Simulation summary

a Ba4LaMg5(110) slab [No. 123] (d_slab = 5.9 Å) was studied in hybrid DFT (HSE06), where its computed band gap equals 0.00 eV.
TaNb2Si6 [C222] was studied in hybrid DFT (HSE06), where its computed band gap equals 0.00 eV.
an Au2Cu8Ge(110) slab [No. 12] (d_slab = 9.6 Å) was studied in DFT-LDA, where its computed band gap equals 0.00 eV.
CaRhFeP2 [F222] was studied in DFT (r2SCAN), where its computed band gap equals 0.00 eV.
Within optB88-vdW, the (11-20) surface of SrZn2F6 [P-31m] (8.0 Å film) is found to have a computed band gap of 4.31 eV.
Within PBEsol+D3(BJ), Mg3S2SeTeZn [No. 25] is found to have a computed band gap of 1.40 eV.
AuNa2O2Rb [No. 58] was studied in HISS+SOC, where its computed band gap equals 3.72 eV.
Within DFT (r2SCAN), a Ge2Hf3Ni(100) slab [No. 62] (d_slab = 5.3 Å) is found to have a computed band gap of 0.00 eV.
a BiIn2IrO8(010) slab [No. 65] (d_slab = 3.5 Å) was studied in r2SCAN+rVV10 (remark: not the ground state), where its computed band gap equals 0.29 eV.
The (100) surface of Ba2Sr3Ca4 [C2/m] (8.3 Å film) was studied in DFT (PBEsol), where its computed band gap equals 0.00 eV.
The (110) surface of KBaHgSb [F-43m] (5.8 Å film) was studied in hybrid DFT (HSE06), where its computed band gap equals 1.39 eV.
LiMnCl3 [R-3] was studied in r2SCAN+rVV10, where its computed band gap equals 3.27 eV.
Ag4Cu3Pt [No. 12] was studied in vdW-DF2, where its computed band gap equals 0.00 eV.
A (11-20) film of La2SbSe (~9 Å thick ({110} of the parent cubic lattice)) was studied in DFT (PBEsol), where its computed band gap equals 0.00 eV.
Within vdW-DF-cx, a zirconium dibromide(10-11) slab [No. 148] (d_slab = 14.5 Å) (remark: doubtful: the cells may differ in a second way, such as a distortion that only some of them made, so their differences needn't come from the stated change) is found to have a computed band gap of 0.40 eV.
a Nb2O6Sc(010) slab [No. 14] (d_slab = 9.5 Å) was studied in hybrid DFT (HSE06), where its computed band gap equals 1.19 eV.
Within DFT-LDA, an AlCuIrZr(110) slab [No. 216] (d_slab = 8.9 Å) is found to have a computed band gap of 0.00 eV.
CsFeI3 [No. 12] was studied in DFT (r2SCAN), where its computed band gap equals 0.70 eV.
Within HSEsol, Pt5Ru [No. 123] is found to have a computed band gap of 0.00 eV.
a Hf2N4NbZr(100) slab [No. 119] (d_slab = 11.2 Å) was studied in hybrid DFT (HSE06), where its computed band gap equals 0.00 eV.
Within TASK, As4Ga2SiZn [No. 121] is found to have a computed band gap of 1.70 eV.
Hf4NiPd3Ti4 [No. 6] was studied in TASK, where its computed band gap equals 0.00 eV.
AlB2-type yttrium diboride was studied in hybrid DFT (HSE06), where its computed band gap equals 0.00 eV. Measurements on YB2 (P6/mmm) find a band gap of 0 eV (metallic, no gap).
A sheet of SnGeS3 [P21/c] (2 layers) was studied in r2SCAN+rVV10, where its computed band gap equals 1.91 eV. In experiments on bulk SnGeS3 (P21/c), the band gap is 2.23 eV.
The (110) surface of ThAu2In [Fm-3m] (12.5 Å film) was studied in DFT (PBEsol), where its computed band gap equals 0.00 eV.
The (110) surface of Ti4WRu3 [P4/mmm] (6.5 Å film) was studied in hybrid DFT (HSE06), where its computed band gap equals 0.00 eV.
The (010) surface of Ti3C2O [C2/m] (9.1 Å film) was studied in hybrid DFT (HSE06), where its computed band gap equals 0.00 eV.
Within hybrid DFT (HSE06), an As4HgIn4Se(11-20) slab [No. 160] (d_slab = 4.3 Å) is found to have a computed band gap of 2.27 eV.
a H3MgNi2(110) slab [No. 64] (d_slab = 4.0 Å) was studied in DFT (PBEsol), where its computed band gap equals 0.00 eV.
Within DFT-LDA, a BiCsNa2(0001) slab [No. 164] (d_slab = 11.4 Å) (remark: doubtful: the gap is so narrow that the bands may be crossed or inverted) is found to have a computed band gap of 0.02 eV.
Within DFT (r2SCAN), Na2O4RbRe [No. 82] is found to have a computed band gap of 2.17 eV.
Within hybrid DFT (HSE06), MoTa3 [No. 12] is found to have a computed band gap of 0.00 eV.